compound  space group  system  functional  remark  result  observed
La2RhBi4  P-4m2  silicon-on-bismuth substitution (site 2 of 3), substituted fraction x = 1/16  r²SCAN  -  lattice constant a 4.614 Å; lattice constant c 9.949 Å; mean distance from the doped site to its 8 nearest neighbours 3.293 Å; change in volume per atom -1.339 %  -
ZrPd2Al5  -  (100) film, about 10 Å thick (on the ordered crystal's own axes), with Cd for the outermost Al  GGA-PBEsol  -  density of states within about 0.2 eV of the Fermi level 0.526 states/eV per atom  -
Co5Ag3  Cmmm  -  HSE  doubtful: it includes the strain energy of another functional's geometry  energy of formation 0.2 eV per atom  -
ordered Cd0.6Zn0.4Se0.2Te0.8  R3m  neutral zinc vacancy (site 1 of 2), 40-site supercell, all Δμ = 0 relative to the elemental phases  HSE  doubtful: it includes the strain energy of another functional's geometry  defect formation energy 3.2 eV  -
V2PtSi2  P4/mbm  hafnium-on-vanadium substitution, substituted fraction x = 1/12  rMS-RPBEl  doubtful: it includes the strain energy of another functional's geometry  substitution energy -0.8 eV  -
SrZnB2O5  C2  neutral native boron interstitial, 27-site supercell, all Δμ = 0 relative to the elemental phases  HSE  doubtful: it includes the strain energy of another functional's geometry  defect formation energy 3.4 eV  -
PoGa2Se4  I4/m  -  mBEEF  -  energy of formation -0.5 eV per atom  -
Ba2IrGaN  P4/mmm  cesium-on-barium substitution, substituted fraction x = 1/12  GGA-PBEsol  -  density of states within about 0.4 eV of the Fermi level 0.576 states/eV per atom  -
Zr2SnS6  P-3m1  -  HSE06+D3  -  computed widest gap near the Fermi level 1.874 eV; computed gap between filled and empty levels 1.874 eV  -
RbKPtTe2  Imm2  -  SevenNet-l3i5+D3(BJ) (machine-learned potential)  -  bulk modulus 28 GPa  -
Sr2RuH6 (110) surface  Fm-3m  thickness t = 10.6 Å  DFT-LDA  -  ionization potential 4.1 eV  -
gittinsite (CaZrSi2O7)  -  -  r²SCAN  -  volume 12 Å³ per atom  volume 12.38 Å³/atom (diffraction)